Calculated properties

With HSE06+D3, we obtain for fergusonite LaNbO4 (C2/c) an average volume per atom of 13.4 Å³/atom. When LaNbO4 (C2/c) is measured, the volume is 13.95 Å³/atom (diffraction).
Calculations on trigonal Cs2HfF6 (P-3m1) with optB86b-vdW yield an average volume per atom of 19.4 Å³/atom. As measured, it has a volume of 19.65 Å³/atom (diffraction).
With r2SCANh, we obtain for helvine (Be3Mn4Si3O12S) an average volume per atom of 12.2 Å³/atom. Experiment gives Be3Mn4Si3O12S (P-43n) a volume of 12.14 Å³/atom (diffraction).
Calculations on La2MgTiO6 (P21/c) with rev-vdW-DF2 yield an average volume per atom of 12.2 Å³/atom. As measured, La2MgTiO6 (P21/c) has a volume of 12.10 Å³/atom (diffraction).
With B3LYP, we obtain for tetragonal La2O2Te (I4/mmm) an average volume per atom of 23.3 Å³/atom. In the lab, it shows a volume of 22.26 Å³/atom (diffraction).
With HSE06 hybrid DFT, we obtain for Ba2B6O9(OH)4 (P21) an average volume per atom of 10.0 Å³/atom. In the lab, it shows a volume of 9.86 Å³/atom (296 K, diffraction).
With LAK, we obtain for rutile ZnF2 (P4_2/mnm) an average volume per atom of 11.7 Å³/atom. As measured, it has a volume of 11.56 Å³/atom (diffraction).
Calculations on beta-Ag2Te (P21/c) with r2SCAN+D4 yield an average volume per atom of 22.6 Å³/atom. In the lab, Ag2Te (P21/c) shows a volume of 22.61 Å³/atom (diffraction).
With PBE+D3, we obtain for orthorhombic Rh2Si (Pnma) an average volume per atom of 13.0 Å³/atom.
Calculations on cubic YbB6 (Pm-3m) with DFT (PBEsol) yield an average volume per atom of 9.8 Å³/atom.
With AM05, we obtain for Sn2P2Se6 (P21/c) an average volume per atom of 25.4 Å³/atom. Experiment gives it a volume of 25.23 Å³/atom (diffraction).
With r2SCAN+rVV10, we obtain for Cs2W3O9(TeO3) (P63) an average volume per atom of 15.8 Å³/atom. Experiment gives it a volume of 16.03 Å³/atom (296 K, diffraction).
With optB88-vdW, we obtain for δ-Er2S3 an average volume per atom of 23.1 Å³/atom. As measured, Er2S3 (P21/m) has a volume of 22.95 Å³/atom (diffraction).
Calculations on cubic NbN (Fm-3m) with revPBE yield an average volume per atom of 10.9 Å³/atom. Experimentally, it has a volume of 10.57 Å³/atom (diffraction).
With vdW-DF2, we obtain for monoclinic Zn2MoO4(SeO3) (P2_1) an average volume per atom of 15.3 Å³/atom. When it is measured, the volume is 13.87 Å³/atom (293 K, diffraction).
Calculations on chrysoberyl (BeAl2O4) with r2SCAN0 yield an average volume per atom of 8.0 Å³/atom. In experiments on BeAl2O4 (Pnma), the volume is 8.16 Å³/atom (diffraction).
Calculations on CoBr2 (P-3m1) with vdW-DF2 yield an average volume per atom of 27.1 Å³/atom.
Calculations on empressite (AgTe) with BLYP (remark: it relaxed far from the starting structure) yield an average volume per atom of 34.3 Å³/atom. Measurements on it find a volume of 25.74 Å³/atom (diffraction).
With vdW-DF3-opt2, we obtain for tetragonal FeGe2 (I4/mcm) an average volume per atom of 14.1 Å³/atom.
Calculations on hexagonal Fe2P (P-62m) with DFT (PBEsol) yield an average volume per atom of 10.5 Å³/atom. In the lab, it shows a volume of 11.46 Å³/atom (diffraction).
With r2SCAN+rVV10, we obtain for PbCl2-type ThS2 (Pnma) an average volume per atom of 22.4 Å³/atom. Experiment gives it a volume of 22.25 Å³/atom (diffraction).
With RPBE, we obtain for orthorhombic BaFeF4 (Cmc2_1) an average volume per atom of 16.9 Å³/atom. As measured, it has a volume of 15.33 Å³/atom (diffraction).
With AM05, we obtain for rock-salt AgF an average volume per atom of 14.9 Å³/atom. In experiments on AgF (Fm-3m), the volume is 14.89 Å³/atom (diffraction).
Calculations on orthorhombic BaI2 with r2SCAN meta-GGA yield an average volume per atom of 43.2 Å³/atom. In experiments on it, the volume is 42.18 Å³/atom (diffraction).